Simulation summary

Ga$_{2}$AlBN$_{4}$ (P3m1), P = 8 GPa; MACE-MPA-0 (machine-learned potential); V/N: 9.6 Å³ per atom
SnGeO4 (P21/c), -1.5% biaxial strain in the (100) plane; PET-OMat-S (machine-learned potential); strain-induced change in total energy: 4.829 meV per atom; mean in-plane stress σ$_{∥}$ (positive = tensile): -4.777 GPa
Sr$_{2}$NCl (strontium nitride chloride) (R$\bar{3}$m); PBE; ε$_{s}$: 15.9
RbBr (F-43m); PBEsol; calculated density: 2.458 g/cc; mean nearest-neighbour (NN) spacing: 3.311 Å; lattice parameter a: 7.645 Å; minimum Rb–neighbor distance d$_{min}$: 3.311 Å [experimental value: RbBr (phase not stated): density = 3.424 g/cm³ (single crystal, 80 K)]
GeSi$_{2}$N$_{4}$ (Pm), P = 3 GPa; PBEsol; longest Si–neighbour distance in the first coordination sphere: 1.765 Å; ΔV/V: -1.298 %
NiAs-type chromium antimonide; LDA; V/N: 18.5 Å³ per atom [experimental value: volume = 19.88 Å³/atom (diffraction)]
D019 trititanium aluminide, under +1.2% shear between [0001] and [1$\bar{1}$00]; r2SCAN; strain-induced change in total energy: 0.502 meV per atom; shearing stress: 0.827 GPa
ZrSe$_{2}$ (zirconium diselenide) (P4$_{2}$/nmc); PBE+D3(BJ); V/N: 23.4 Å³ per atom
rhombohedral barium titanate (R3m), +1% isotropic strain within the (0001) plane; PET-OMat-S (machine-learned potential); strain-induced change in total energy: 2.217 meV per atom; mean in-plane stress σ$_{∥}$ (positive = tensile): 2.549 GPa
SnGeSi (P3m1), ε = -3% along [11$\bar{2}$0], all other strain components zero; PBE+D3(BJ); DOS near E$_{F}$ (about ±0.2 eV): 0.047 states/eV per atom; strain-induced change in total energy: 8.213 meV per atom; uniaxial stress (tension positive): -3.464 GPa
CsPbSnF5 (Fmmm); LDA; ΔH$_{f}$: -2.63 eV/atom
ScB$_{3}$N$_{4}$ (Pmm2); rev-vdW-DF2; V/N: 10.6 Å³ per atom
Ta$_{3}$NbO$_{10}$ (Pmm2); r2SCAN; ΔH$_{f}$: -3.03 eV/atom
SiC (Imm2); GFN1-xTB (tight binding); bulk modulus B: 183 GPa [experimental value: SiC (zinc blende (3C, beta), F-43m): bulk modulus = 225 GPa (quoted earlier experiment)]
CuMnSb (I-4m2), -2% uniaxial strain along [001]; PBE; net spin moment: 0.00 μB/atom
GeBiSbTe4, 2D sheet, biaxial in-plane strain ε = -0.5%; PBEsol; strain-induced change in total energy: 0.450 meV per atom; mean in-plane 2D stress (positive = tensile): -0.580 N/m
Pb2BiVO6 (P4/mmm), at 3 GPa; SevenNet-0 (machine-learned potential) (remark: not the ground state); V/N: 14.2 Å³ per atom [experimental value: Pb2BiVO6 (Pc) at ambient pressure: volume = 16.36 Å³/atom (diffraction)]
LuY$_{2}$N$_{3}$ (Immm), at the lattice parameters of LuSc$_{2}$N$_{3}$; PBE; DOS near E$_{F}$ (about ±0.2 eV): 0.040 states/eV per atom
Be$_{15}$Gd$_{6}$Pd$_{8}$ (Fm$\bar{3}$m); PBE+U; calculated lowest unoccupied minus highest occupied band energy on the Brillouin-zone sampling grid (can exceed the band gap, 0 if smaller than 0.1 eV): 0.00 eV
SnSi3C4 (Amm2); PET-OMat-S (machine-learned potential); V/N: 11.9 Å³ per atom
zinc-blende InP (F-43m), -0.5% uniaxial strain along [110]; GFN1-xTB (tight binding) (remark: without LO-TO splitting); top zone-centre optical mode: 334 cm^-1 [experimental value: unstrained InP (zinc blende (B3), F-43m): highest zone-centre phonon = 306.9 cm⁻¹ (confocal micro-Raman)]
Au3CuSn4 (P2/m); PET-MAD-S 1.6 (machine-learned potential); bulk modulus B: 81 GPa
HfZr2SiO8 (Cm); SCAN (remark: doubtful); hole effective mass (harmonic mean over directions): 5.531 m0
K$_{2}$OsCl$_{5}$Br (I4mm), -1.5% isotropic strain within the (001) plane; PBE; lattice parameter a: 6.996 Å; lattice constant c: 10.32 Å; calculated density: 3.456 g/cc; mean nearest-neighbour (NN) spacing: 2.621 Å; shortest center-to-vertex distance in the Cl coordination polyhedron: 2.345 Å; longest Cl–neighbour distance in the first coordination sphere: 2.366 Å